formula; symmetry; case; method; remark; result; lab value
TiSnS4; P2/m; -; DFT-LDA; doubtful: it includes the strain energy of another functional's geometry; formation energy -0.90 eV/atom; -
orthorhombic germanium(II) sulfide; -; 2D slab, 3-layer stack; HSE06@PBE; -; theoretical smallest direct gap 1.983 eV; bulk GeS (Pnma): smallest direct gap 1.6 eV (single crystal, room-temperature absorption)
CsCl-type CoFe; -; (110) slab, 5.9 Å thick film; r2SCAN meta-GGA; -; net magnetic moment 2.35 μB/atom; -
yttrium(III) nitride; -; thin (001)-oriented layer, approx. thickness 7 Å, Gd instead of the outermost Y; HSE03; -; net magnetic moment 2.33 μB/atom; -
tetragonal titanium(IV) oxide; P4₂/nmc; -; PW91; -; theoretical band gap 2.48 eV; TiO2 (phase not stated): band gap 3.2 eV (bulk)
4H-Ge; P63/mmc; (0001) surface, 20.0 Å film, hydrogen-capped; GGA-PBE; -; "distance between the film's outermost nuclei other than H 17.37 Å; shortest distance between two atoms other than H 2.479 Å"; -
monoclinic ordered Ta₀.₅Nb₀.₅N; C2; -; GGA-PBEsol; doubtful; hole mass (harmonic mean over directions) 0.783 m_e; -
tetragonal ordered Ge₀.₁Si₀.₉; I4̄; Si(Ge)⁰, simulation box of 40 atoms; MS2; -; "theoretical widest gap near the Fermi level 1.047 eV; theoretical gap between filled and empty levels 1.047 eV"; -
tetragonal Hf₃C₂N; I4/mmm; -; GGA-PBEsol; without LO-TO splitting; highest zone-center phonon frequency 630 cm-1; -
cubic nickel disilicide; Fm3̄m; (111) slab, 18.7 Å thick film; DFT-LDA; doubtful: it includes the strain energy of another functional's geometry; surface energy 1.34 J/m2; -
HfSiO4; I41/amd; -; GGA-PBE; -; "lattice constant a 6.646 Å; lattice constant c 6.014 Å; density 6.766 g/cm³; mean distance to the nearest neighbour 1.722 Å; mean distance from Si to its 4 nearest neighbours 1.638 Å"; a = 6.571, c = 5.972 Å (zircon-type tetragonal, ceramic, 300 K, X-ray diffraction), density 6.97 g/cm³ (zircon type (hafnon), synthetic)
hexagonal Nb₃Te₄; P6₃/m; (0001) slab, 3.6 Å thick film; GGA-PBE; -; surface energy 0.43 J/m2; -
tetragonal Hf₂Ta₃C₅; I4/mmm; -; GGA-PBE; without LO-TO splitting; highest zone-center phonon frequency 637 cm-1; -
orthorhombic Ga₃AsSb₂; Imm2; -; RPBE; doubtful: the gap is so narrow that the bands may be crossed or inverted; theoretical smallest direct gap 0.057 eV; -
indium monobismuthide; -; thin (100)-oriented layer, thickness ≈ 12 Å; GGA-PBE; -; work function 4.01 eV; -
W2Mo2S3Se5; P3m1; neutral S-on-Mo antisite (next to 6 Se), 36-atom cell; GFN1-xTB (tight binding); -; theoretical gap between filled and empty levels 0.000 eV; -
orthorhombic In₄NAs₂Sb; Pmm2; -; r2SCAN meta-GGA; -; formation energy -0.10 eV/atom; -
rhombohedral ordered In₀.₅Al₀.₅Sb; R3m; (112̄0) slab, 6.8 Å thick film; GGA-PBE; -; electron affinity 4.58 eV; -
rhombohedral GeSb₂Se₄; R3m; 2D slab, 1L nanosheet; rev-vdW-DF2; doubtful; ionization energy 5.03 eV; -
orthorhombic Hf₂Al₃; Fdd2; -; r²SCAN+rVV10; -; density of states within about 0.2 eV of the Fermi level 0.466 states/eV per atom; -
monoclinic palladium diarsenide; C2/c; (001) slab, 8.0 Å thick film; DFT-LDA; -; "mean distance to the nearest neighbour 2.429 Å; distance between the film's outermost nuclei 6.334 Å; shortest distance between two atoms 2.377 Å"; -
orthorhombic ZrAlB₄; Pmmm; Cd(Al), 12.5% cadmium, +1% biaxial epitaxial strain on (001), i.e. {10-10} referred to the hexagonal parent cell; GGA-PBE; -; "lattice constant a 3.143 Å; lattice constant b 3.458 Å; lattice constant c 5.321 Å; mean distance from the doped site to its 12 nearest neighbours 2.549 Å; change in volume per atom 0.423 %"; -
Sc4Ir7Si6; Im-3m; neutral Sc vacancy, 34-atom cell; GGA-PBEsol; -; density of states within about 0.4 eV of the Fermi level 0.495 states/eV per atom; -
YCu; -; thin (110)-oriented layer, thickness ≈ 7 Å; DFT-LDA; -; density of states within about 0.2 eV of the Fermi level 0.883 states/eV per atom; -